When Ta2Nb3N5 (P-6m2) (+2.4% biaxial strain in the (0001) plane) is calculated with GGA-PBEsol, the cell volume per atom is 11.1 Å³/atom. When La2RuAlO6 (P4/mmm) (at 4 GPa) is calculated with GGA-PBE, the unit-cell edge length a is 5.506 Å, the c is 3.827 Å, the calculated density is 7.182 g/cm³, the average nearest-neighbor distance is 2.056 Å and the mean distance d_avg of the 6 nearest atoms from the Ru site is 1.986 Å. We ran MACE-MPA-0 (machine-learned potential) on Sr2ZrTiO6 (Amm2) (remark: without LO-TO splitting) and found that its highest phonon wavenumber at q = 0 (without LO–TO splitting) is 770 cm^-1. We ran GGA-PBE on a sheet of BSb and found that its calculated energy band gap is 0.32 eV. We ran DFT-LDA on CSi3 (R3, #146) and found that its calculated energy band gap is 0.26 eV. When La2FeAlO6 (R-3, #148) is calculated with r²SCAN+rVV10 (remark: not the ground state), the calculated energy band gap is 1.74 eV. We ran EAM (force field) on Fe3Co2Ni7 (Pmm2, #25) and found that its bulk modulus is 160 GPa. We ran PET-MAD-S 1.6 (machine-learned potential) on NbMoCN (P3m1) (+1.2% biaxial strain in the (0001) plane) and found that its energy difference ΔE with respect to the unstrained lattice is 4.869 meV/atom and its mean biaxial stress (tension positive) is 6.016 GPa. In the lab, unstrained SiC (phase not stated) shows a band gap of 2.3 eV (298 K, one of two polymorphs). We ran GGA-PBEsol on 10H-silicon carbide (P3m1, #156) (ε_[0001] = -3.6%, uniaxial) and found that its calculated energy band gap is 1.60 eV. When CoZnV4O8 (I-4) is calculated with PBE+U, the unit-cell edge length a is 6.085 Å and the c is 8.476 Å. When BaCuAs (P63/mmc, #194) (external pressure of 1 GPa) is calculated with MACE-MPA-0 (machine-learned potential), the cell volume per atom is 25.1 Å³/atom. When Sr3ZrTi2O9 (P4/mmm, #123) (+1% equibiaxial strain in (110)) is calculated with r2SCAN meta-GGA, the energy difference ΔE with respect to the unstrained lattice is 2.575 meV/atom and the mean biaxial stress (tension positive) is 3.445 GPa. We ran SevenNet-l3i5 (machine-learned potential) on GeSi3 (R3m, #160) and found that its cell volume per atom is 21.2 Å³/atom. We ran optB88-vdW on AlB2-type YB2 (P6/mmm) (+0.75% uniaxial strain along [1-100]) and found that its mean density of states in a window of roughly ±0.2 eV centred on EF is 0.310 states/eV per atom and its mean Fermi velocity ⟨vF⟩ is 6.095 10⁵ m/s. We ran PET-OMat-S (machine-learned potential) on Al2PSb (P-4m2, #115) (ε_[100] = -2.4%, uniaxial) and found that its energy difference ΔE with respect to the unstrained lattice is 4.239 meV/atom and its uniaxial tensile stress (negative in compression) is -2.311 GPa. We ran GGA-PBEsol on Sr3SiS (P3m1) (at 2 GPa) and found that its cell volume per atom is 30.0 Å³/atom. As measured, unstrained VFe (Pm-3m) has a volume of 12.32 Å³/atom (diffraction). We ran revPBE on VFe (Pm-3m, #221) (-1.5% equibiaxial strain in (001)) and found that its cell volume per atom is 12.2 Å³/atom. When KCd4P3 (R-3m, #166) (-1.5% equibiaxial strain in (0001)) is calculated with HSEsol, the calculated energy band gap is 0.65 eV. When Ba2CuTe3 (P-6, #174) is calculated with SevenNet-0 (machine-learned potential), the ΔHf is -0.99 eV atom⁻¹. We ran DFT-LDA on In2PAs (Cm) (-2% uniaxial strain along [100]) and found that its cell volume per atom is 26.0 Å³/atom. We ran DFT-LDA on Cr3TlB4 (Pmmm, #47) and found that its cell volume per atom is 9.4 Å³/atom. We ran PBE+D3(BJ) on 3R-tungsten disulfide (R3m, #160) ((0001) plane strained biaxially by -2.25%, remaining dimensions unchanged) and found that its conduction-band effective mass is 0.45 m₀. When TaW5CN5 (P3m1, #156) is calculated with PET-OMAD-S (machine-learned potential), the GH is 29.64 GPa, the modulus of elasticity (Hill average) is 85.84 GPa, the C11 is 366.3 GPa, the C12 is 336.2 GPa, the C13 is 182.4 GPa and the C33 is 368.0 GPa. We ran GGA-PBE on Pr2V6AsP4 (I4/mmm, #139) and found that its ΔHf is -0.76 eV atom⁻¹.